Calculated properties

DFT-HSE06 gives URb$_{2}$S$_{3}$ (C2/m, No. 12) a calculated band gap of 2.6 eV.
DFT-r2SCAN gives SnNi$_{12}$B$_{5}$ (Immm, No. 71) a calculated band gap of 0.0 eV.
DFT-HSE06 gives Mo$_{3}$Na$_{2}$Te$_{3}$O$_{16}$ (C2, No. 5) a calculated band gap of 3.7 eV. As measured, it has a band gap of 2.95 eV.
DFT-r2SCAN predicts that ZrRb$_{2}$Te$_{3}$O$_{12}$ (R-3m, No. 166) has a calculated band gap of 2.5 eV.
DFT-HSE06 gives Rb3Ag2CaBr9 (P-3m1) a calculated band gap of 0.0 eV.
DFT-HSE06 predicts that AuCuRbBr$_{6}$ (P1, No. 1) has a calculated band gap of 1.9 eV.
DFT-HSE06 gives PdCuRbSe$_{5}$ (P2$_{1}$/m, No. 11) a calculated band gap of 1.8 eV.
DFT-HSE06 predicts that Ca$_{2}$SrBaTe$_{4}$ (P2/m, No. 10) has a calculated band gap of 2.2 eV.